compound; space group; case; functional; remark; result; experiment
RhCe2; R-3m, rhombohedral; -; TM; -; "D(E) averaged from about 0.2 eV below to about 0.2 eV above EF 2.541 states/eV per atom; mean Fermi velocity ⟨vF⟩ 1.484 10⁵ m/s"; -
Zr4C2AsSe; P-6m2, hexagonal; -; BEEF-vdW; -; volume per atom 17 Å3/atom; -
AuSbO4; I-4, tetragonal; -; HLE16; -; "average high-frequency dielectric constant 4.759; long-wavelength refractive index n∞ averaged over polarisation directions 2.181"; -
K3Na2Br5; C2/m, monoclinic; lattice parameters set to Na2Tl3Br5 values; evGW0@r2SCAN; -; calculated Eg (direct) 7.162 eV; -
diindium pentatelluride; I4/m, tetragonal; (001) in-plane biaxial strain of -3%; PET-OMAD-S (machine-learned potential); -; lowest optical-branch frequency at the BZ center (negative for an imaginary mode) 35.52 cm-1; -
GaInScN3; P3m1, trigonal; P = 12 GPa; DFT (LDA); -; calculated bandgap energy 1.5 eV; -
ZnAl2O4 spinel; Fd-3m; -2.25% uniaxial strain along [111]; DFT (PBEsol); -; static dielectric constant 9; unstrained ZnAl2O4 (spinel, Fd-3m): static permittivity 8.5 (ceramic, at microwave frequency)
ZnHgSTe; I212121, orthorhombic; -; DFT (LDA); without LO-TO splitting; top zone-centre optical mode 310 cm-1; -
ZnCd5SSe5; R3, rhombohedral; (0001) in-plane biaxial strain of -1%; hybrid DFT (HSE06); -; "cell parameter a 7.312 Å; lattice constant c 21.02 Å; density ρ 5.397 g/cm³; ⟨dNN⟩ 2.526 Å; shortest Cd–X distance (X in the first shell) 2.529 Å; first-shell Cd bond distance (max.) 2.660 Å"; -
Be3Mg5S6Se2; P3m1; -; M06-SX; -; electron band mass 0.44 m_e; -
Ga3As2Sb; Pmn21, orthorhombic; lattice parameters set to Al3As2Sb values; HLE17; -; calculated bandgap energy 0.0 eV; -
SrPtCu; P-6m2; -; DFT (PBEsol); without LO-TO splitting; top zone-centre optical mode 221 cm-1; -
Zn3Ba2S5; Cmmm, orthorhombic; -; DFT (r2SCAN); -; D(E) averaged from about 0.2 eV below to about 0.2 eV above EF 0.100 states/eV per atom; -
In2MnS2Se2; P1, triclinic; lattice parameters set to MnGa2S2Se2 values; DFT (r2SCAN); without LO-TO splitting; top zone-centre optical mode 343 cm-1; -
Al2Ga3N5; Imm2, orthorhombic; -; GW (G₀W₀@r2SCAN); -; calculated Eg (direct) 4.015 eV; Al0.4Ga0.6N (alloy, wurtzite, P63mc): band gap 4.22 eV (film, 295 K, optical transmission)
ZnMg5O6; P-3m1, trigonal; (0001) in-plane biaxial strain of +1.5%; hybrid DFT (HSE06); -; calculated bandgap energy 5.2 eV; -
Zn2CdRb2O4; C2/m, monoclinic; -; DFT (PBEsol); -; volume per atom 16 Å3/atom; -
KHI2; C2/c, monoclinic; -; DFT (PBEsol); -; volume per atom 38 Å3/atom; -
Mo2V; P-3m1, trigonal; -; RPA@r2SCAN; -; ΔEf -0.1 eV per atom; -
Cd6MgO7; Imm2, orthorhombic; -; MACE-MPA-0 (machine-learned potential); -; volume per atom 16 Å3/atom; -
Cs2HfCl4Br2; C2/m; +2% biaxial strain in the (100) plane; DFT (r2SCAN); -; "first-shell Br bond distance (max.) 2.626 Å; strain perpendicular to the (100) plane -1.039 %"; -
Ga5P2Sb3; Imm2, orthorhombic; -; r2SCAN+D4; -; ΔEf -0.3 eV per atom; -
CdMg3SSeTe2; Cm, monoclinic; P = 4 GPa; DFT (PBEsol); -; volume per atom 27 Å3/atom; -
graphite (carbon); P63/mmc, hexagonal; strained +2.4% in shear between [11-20] and [0001]; DFT (LDA); -; "strain energy 0.075 meV/atom; σ_shear 0.117 GPa"; -
Ag2Ga5Al; I4/mmm; -; DFT (r2SCAN); -; volume per atom 17 Å3/atom; -
N; C2/c; at 6 GPa; rVV10; -; "cell parameter a 5.426 Å; unit-cell edge length b 3.390 Å; lattice constant c 6.254 Å; density ρ 1.745 g/cm³; ⟨dNN⟩ 1.102 Å; shortest N–X distance (X in the first shell) 1.102 Å"; N2 (solid, Pa-3) at ambient pressure: density 1.03 g/cm³ (corrected to 0 K)
TaW2N3; R32; -; vdW-DF2; -; "D(E) averaged from about 0.4 eV below to about 0.4 eV above EF 0.530 states/eV per atom; enthalpy of mixing ΔH_mix from the P-6m2 end members WN and TaN -6.987 meV/atom"; -
CuGeBi; P3m1; -; hybrid DFT (HSE06); without LO-TO splitting; top zone-centre optical mode 208 cm-1; -
Si3Ge2Sn; I-4m2; +2.4% uniaxial strain along [001], other dimensions held; rSCAN; -; calculated bandgap energy 0.5 eV; -
RbMg4P2Bi; R-3m, rhombohedral; -; DFT (PBEsol); -; "single-crystal elastic constant C13 15.76 GPa; single-crystal elastic constant C33 55.30 GPa; single-crystal elastic constant C44 22.71 GPa; Poisson's ratio (Voigt–Reuss–Hill average) 0.233; polycrystalline longitudinal sound velocity 4.354 km/s; polycrystalline transverse sound velocity 2.567 km/s"; -
TiNiCo5; P4/mmm; -; DFT (PBEsol); without LO-TO splitting; top zone-centre optical mode 299 cm-1; -
In2SnTi5O2; I4/mmm, tetragonal; -; MACE-MPA-0 (machine-learned potential); -; volume per atom 16 Å3/atom; -